NaCl-type sodium bromide, under 1 GPa by GGA-PBEsol (remark: without LO-TO splitting) -> highest Γ-point phonon frequency 153 cm^-1; vs observed: NaBr (Fm-3m): highest zone-centre phonon 135 cm⁻¹ (film, far-infrared transmission)
zinc-blende boron phosphide (No. 216), -0.5% [111] uniaxial strain by DFT-LDA -> strain-induced change in total energy 0.381 meV per atom, uniaxial stress (tension positive) -2.165 GPa
Mg2SiO4 (magnesium orthosilicate) (No. 227), +2.4% [001] uniaxial strain by GGA-PBEsol -> theoretical density 3.504 g/cm3, average nearest-neighbor distance 1.785 angstrom, smallest first-neighbour distance of silicon 1.677 angstrom, longest Si bond length in the first coordination shell 1.677 angstrom, mean lateral strain ε_lat -0.578 %; vs observed: unstrained Mg2SiO4 (γ spinel, Fd-3m): density 3.55 g/cm³ (298 K, magnesium end-member)
stishovite (silica) (No. 136) by GGA-PBE -> average volume per atom 8.0 A^3/atom; vs observed: volume 7.77 Å³/atom (300 K, diffraction)
face-centered cubic silver, -1.5% (001) biaxial strain by PBEsol+SOC (remark: doubtful: the k-mesh, or the interpolation on it, may be too coarse) -> average volume per atom 16.5 A^3/atom; vs observed: unstrained Ag (Fm-3m): volume 16.87 Å³/atom (diffraction)
Ru2 Ta3 W1 (No. 123) by GGA-PBEsol -> average volume per atom 15.8 A^3/atom
nitratine (sodium nitrate) (No. 167), under 7.5 GPa by GGA-PBEsol (remark: without LO-TO splitting) -> highest Γ-point phonon frequency 1465 cm^-1; vs observed: NaNO3 (R-3c): highest zone-centre phonon 1384 cm⁻¹ (powder, film, micro-Raman)
rock-salt scandium arsenide (No. 225) by GGA-PBEsol -> intraband plasma frequency ωp (isotropic average) 3.126 eV, bulk resistivity × MFP, directional mean 37.44 10⁻¹⁶ Ω m², ν (Hill average) 0.242, longitudinal wave velocity of the polycrystalline aggregate 5.826 km s⁻¹, transverse sound velocity vt of the polycrystalline aggregate 3.400 km s⁻¹, θD from elastic constants 415.0 K